First-principles data

formula & symmetry & system & functional & remark & result & experiment \\
\hline
InPN2 & P3m1 & - & DFT (PBEsol) & - & average DOS within approximately ±0.2 eV of the Fermi level 0.233 states/eV per atom; avg. Fermi velocity v$_{F}$ 4.883 10⁵ m/s & - \\
CaZn$_{3}$O$_{4}$ & Amm2 & - & DFT (PBE) & - & lattice parameter a 3.408 Å; lattice constant b 7.996 Å; unit-cell edge length c 8.360 Å; theoretical density 4.377 g/cm³; mean nearest-neighbour distance 2.011 Å & - \\
ordered Sr$_{0.5}$Ba$_{0.5}$TiO$_{3}$ & Amm2 & - & DFT (PBE) & - & lowest Γ-point phonon frequency excluding acoustic modes (imaginary reported as negative) -52.85 1/cm; average high-frequency dielectric constant 5.802; long-wavelength index of refraction (isotropic average) 2.409 & Sr0.5Ba0.5TiO3 (alloy, Pm-3m): electronic permittivity 5.48 (298 K, square of refractive index, film deposited at 50% OMR, refractive index squared), refractive index 2.37 (film, at 600 nm, 298 K) \\
titanium aluminide & P-6m2 & - & SCAN & doubtful & magnetic moment 0.4 μB/atom & - \\
sodium disilicate & Ccc2 & - & WC & - & computed minimum direct energy gap 4.506 eV & - \\
TiNiSi$_{4}$ & R-3m & - & DFT-LDA & doubtful: it includes the strain energy of another functional's geometry & E$_{f}$ -0.4 eV/atom & - \\
C$_{5}$Si$_{7}$ & P3m1 & under 1.5 GPa & DFT (PBEsol) & - & volume change -0.832 % & - \\
ordered ZnS$_{0.5}$Se$_{0.5}$ & P3m1 & +0.75% strain applied along the [11-20] axis & PET-OMat-S (machine-learned potential) & - & V/N 22 A^3/atom & - \\
Ga6N5P & P3m1 & - & DFT (PBE) & - & average DOS within approximately ±0.4 eV of the Fermi level 0.044 states/eV per atom & - \\
SnIn & Fd-3m & - & DFT (PBEsol) & - & theoretical density 7.529 g/cm³; mean nearest-neighbour distance 3.315 Å; lattice parameter a 9.375 Å & - \\
cubic CsSnCl3 & Pm-3m & - & PET-MAD-S 1.6+D3(BJ) (machine-learned potential) & - & bulk modulus B 26 GPa & - \\
CdHg3S4 & P3m1 & - & DFT (PBE) & - & theoretical density 6.523 g/cm³; mean nearest-neighbour distance 2.589 Å; lattice parameter a 4.235 Å; unit-cell edge length c 13.81 Å; mean distance between the mercury site and the 4 closest atoms 2.597 Å & - \\
Si$_{15}$C & Amm2 & - & GFN1-xTB (tight binding) & without LO-TO splitting & ω$_{max}$(Γ) 545 1/cm & - \\
monoclinic HgGeO3 & #12 & - & SevenNet-0 (machine-learned potential) & doubtful: it relaxed to a cell whose proportions differ from the given one's by over 8% & V/N 13 A^3/atom & - \\
MoTeSe & - & two-dimensional crystal & DFT (PBEsol) & - & E$_{vac}$ − E$_{F}$ 4.3 eV & - \\
SnSi3C2Ge2 & Cmm2 & at 7.5 GPa & r2SCAN meta-GGA & - & V/N 15 A^3/atom & - \\
hcp iridium & P6$_{3}$/mmc & - & DFT (PBE) & - & average DOS within approximately ±0.2 eV of the Fermi level 1.222 states/eV per atom; avg. Fermi velocity v$_{F}$ 5.265 10⁵ m/s & - \\
Ti$_{2}$CN & P4/mmm & +1.5% (100) biaxial strain, out-of-plane dimension fixed & DFT (PBE) & - & average DOS within approximately ±0.2 eV of the Fermi level 0.333 states/eV per atom; avg. Fermi velocity v$_{F}$ 5.746 10⁵ m/s; ΔE vs. the undeformed cell 8.465 meV/atom; mean in-plane stress (negative in compression) 9.107 GPa & - \\
tellurium & P4/mmm & - & PBE+D3 & - & V/N 32 A^3/atom & Te (P3121): volume 33.94 Å³/atom (diffraction) \\
HfTi3O8 & C2/m & - & GFN1-xTB (tight binding) & doubtful & electron effective mass m* 1.30 m₀ & - \\
RbThCuS$_{3}$ & Cmcm & - & r2SCAN meta-GGA & - & lowest Γ-point phonon frequency excluding acoustic modes (imaginary reported as negative) 44.81 1/cm & - \\
Rb$_{2}$PbSnI$_{6}$ & P4/mmm & - & DFT (PBE) & - & V/N 51 A^3/atom & - \\
NaAgO & I4/mmm & - & r2SCAN meta-GGA & - & theoretical density 4.790 g/cm³; mean nearest-neighbour distance 2.148 Å; lattice parameter a 9.415 Å; unit-cell edge length c 4.594 Å; mean distance between the sodium site and the 4 closest atoms 2.325 Å & a = 9.52, c = 4.617 Å \\
antiperovskite Ti$_{3}$AlN & - & under 1.5 GPa & DFT (PBEsol) & without LO-TO splitting & ω$_{max}$(Γ) 659 1/cm & - \\